First-principles data

crystal, space group, system, functional, remark, result, observed
TiMo₂TaSi₄, Pmm2, -, DFT-r2SCAN, -, heat of formation -0.29 eV atom⁻¹, -
RuAl₂, Fddd, [010] axis strained uniaxially by +1.5%, HISS, -, V/N 13.6 A^3/atom, -
Hf2NbRh6Zn3, Immm, -1.5% uniaxial strain along [010], DFT-r2SCAN, -, N(E) within ~0.4 eV of E_F 0.415 states/eV per atom; E_strained − E_unstrained 1.041 meV per atom; stress along the uniaxial loading direction (positive for tension) -1.671 GPa, -
Sc₃Zn, I4/mmm, -, PET-OMat-S (machine-learned potential), doubtful: the cell is unstable against strain in DFT, C11 53.51 GPa; C12 74.16 GPa; C13 56.33 GPa; C33 72.56 GPa; C44 40.03 GPa, -
half-Heusler TiPtSn, F-43m, -, DFT (LDA), -, heat of formation -0.87 eV atom⁻¹, -
tetragonal YNbO₄, -, -, HISS, -, calculated smallest direct gap 6.585 eV, "YNbO4 (monoclinic fergusonite, C2/c): band gap = 4.56 eV (powder, 300 K, diffuse reflectance)"
Sc₃IrGa₂AlGe₂, Amm2, -, MS-PBEl, -, N(E) within ~0.2 eV of E_F 0.290 states/eV per atom, -
BaAg₂S₂, I4/mmm, -, DFT-r2SCAN, -, unit cell dimension a 4.074 angstrom; c lattice constant 13.68 angstrom; density 6.100 g/cm^3; nearest-neighbor distance averaged over all atoms 2.811 angstrom, -
KHS, P21/m, -, DFT-PBEsol, -, V/N 22.1 A^3/atom, -
Li₂CaMgBr₄Cl₂, P1, [010] axis strained uniaxially by +2%, DFT (LDA), -, calculated smallest direct gap 4.237 eV, -
LuCuO₂, R3̄m, (101̄0) plane strained biaxially by -1%, MS0, -, calculated VBM–CBM gap 2.70 eV, -
ZnV₂O₆, C2, "[010], [001] shear strain component = +5.4%", DFT-PBEsol, -, low-frequency dielectric constant 12.5, "unstrained ZnV2O6 (C2/m): static permittivity = 14.6 (polycrystal, microwave dielectric measurement)"
TiWMo₂Si₈, Pmmm, -, DFT-r2SCAN, -, density 6.640 g/cm^3; nearest-neighbor distance averaged over all atoms 2.610 angstrom; unit cell dimension a 3.201 angstrom; b lattice parameter 6.408 angstrom; c lattice constant 7.904 angstrom; mean distance between the titanium site and the 10 closest atoms 2.629 angstrom, -
Cs3Ta2NbO9, Cmmm, -, SevenNet-l3i5 (machine-learned potential), -, V/N 14.3 A^3/atom, -
ScAlN₂, P4̄m2, (110) plane strained biaxially by +2%, DFT-HSE06, -, calculated smallest direct gap 4.255 eV, -
CsBeCl3, Cmc21, -, DFT-r2SCAN, -, low-frequency dielectric constant 5.2, -
CO2, R-3m, at 6 GPa, MACE-MPA-0+D3(BJ) (machine-learned potential), -, V/N 11.9 A^3/atom, "CO2 (Pa-3) at ambient pressure: volume = 14.82 Å³/atom (150 K, diffraction)"
K₂NaRhF₆, Fm3̄m, -, DFT-PBEsol, doubtful, hole conductivity effective mass (directional harmonic mean) 6.018 m0, -
AuInSe₄, C2/m, -, HSEsol+SOC, -, N(E) within ~0.2 eV of E_F 0.127 states/eV per atom, -
HfPt2Ni, P4/mmm, -, DFT-r2SCAN, -, "N(E) within ~0.2 eV of E_F 0.183 states/eV per atom; mean magnitude of the group velocity on the Fermi surface 3.332 10⁵ m/s; ħω_p (directional average) 2.450 eV; bare in-plane plasma frequency ω_p,ab 2.412 eV; c-axis Drude plasma frequency 2.526 eV; orientationally averaged ρλ figure of merit 62.91 10⁻¹⁶ Ω m²", -
Cr₃Si, Fm3̄m, -, DFT-PBEsol, -, V/N 11.2 A^3/atom, Cr3Si (Pm-3n): volume = 11.81 Å³/atom (diffraction)
CaAs3, C2/m, -, PET-MAD-S 1.6 (machine-learned potential), -, compression modulus 43 GPa, -
LaCo₂Ga, R3̄m, -, DFT-HSE06, -, lowest Γ-point phonon frequency excluding acoustic modes (imaginary reported as negative) 65.34 cm-1, -
Nb4Rh, R-3m, -, DFT-r2SCAN, -, "N(E) within ~0.2 eV of E_F 0.800 states/eV per atom; ħω_p (directional average) 5.007 eV; bare in-plane plasma frequency ω_p,ab 4.883 eV; orientationally averaged ρλ figure of merit 9.915 10⁻¹⁶ Ω m²; ρ_0λ within the basal plane 10.15 10⁻¹⁶ Ω m²; ρλ along the c-axis 9.479 10⁻¹⁶ Ω m²", -